{"formula": "Ti3Cu2(101)", "sg": "I4/mmm", "case": "12.0 Å thick", "xc": "HSEsol", "calculated electronic band gap [eV]": 0.00}
{"formula": "Se", "sg": "Cmcm", "case": "(110) surface, 8.7 Å film", "xc": "HSE", "calculated electronic band gap [eV]": 0.00, "lab value": "bulk Se (P3121): band gap 1.85 eV"}
{"formula": "YScAuAg", "sg": "P4mm", "case": "(110) surface, 9.7 Å film", "xc": "HSE", "calculated electronic band gap [eV]": 0.00}
{"formula": "IrCo5", "sg": "P-62m", "case": "(10-10) surface, 11.3 Å film", "xc": "HSE", "calculated electronic band gap [eV]": 0.00}
{"formula": "MgZn4Se4Te(010)", "sg": "Imm2", "case": "6.1 Å thick", "xc": "SG4", "calculated electronic band gap [eV]": 1.53}
{"formula": "Au5In2Sb2(11-20)", "sg": "P-3m1", "case": "8.2 Å thick", "xc": "HISS", "calculated electronic band gap [eV]": 0.00}
{"formula": "Mg3Ag2Ga4Al2(0001)", "sg": "P-3m1", "case": "12.2 Å thick", "xc": "vdW-DF-cx", "calculated electronic band gap [eV]": 0.00}
{"formula": "K2PbW2O8", "sg": "R-3m", "xc": "vdW-DF", "calculated electronic band gap [eV]": 4.02}
{"formula": "ZrAuIn(10-10)", "sg": "P-62m", "case": "18.7 Å thick", "xc": "HISS", "calculated electronic band gap [eV]": 0.00}
{"formula": "K2CdGeO4", "sg": "I-4", "case": "(100) surface, 5.9 Å film", "xc": "vdW-DF2", "calculated electronic band gap [eV]": 1.94}
{"formula": "Y6P5As(010)", "sg": "C2/m", "case": "6.0 Å thick", "xc": "HSE", "calculated electronic band gap [eV]": 0.00}
{"formula": "Pd2NiGe4(10-11)", "sg": "R-3m", "case": "9.9 Å thick", "xc": "HISS", "calculated electronic band gap [eV]": 0.00}
{"formula": "Zr2NiP2", "sg": "P63/mmc", "xc": "r²SCAN", "calculated electronic band gap [eV]": 0.00}
{"formula": "Sc5Se4S", "sg": "Immm", "xc": "HSE", "calculated electronic band gap [eV]": 0.00}
{"formula": "CrPd2Au6(001)", "sg": "C2/m", "case": "6.1 Å thick", "xc": "PBEsol+DMFT", "remark": "not the ground state", "calculated electronic band gap [eV]": 0.00}
{"formula": "MgScIr2Ga2", "case": "(11-20) film, about 9 Å thick, with Ge for the outermost Ga", "xc": "GGA-PBEsol", "calculated electronic band gap [eV]": 0.00}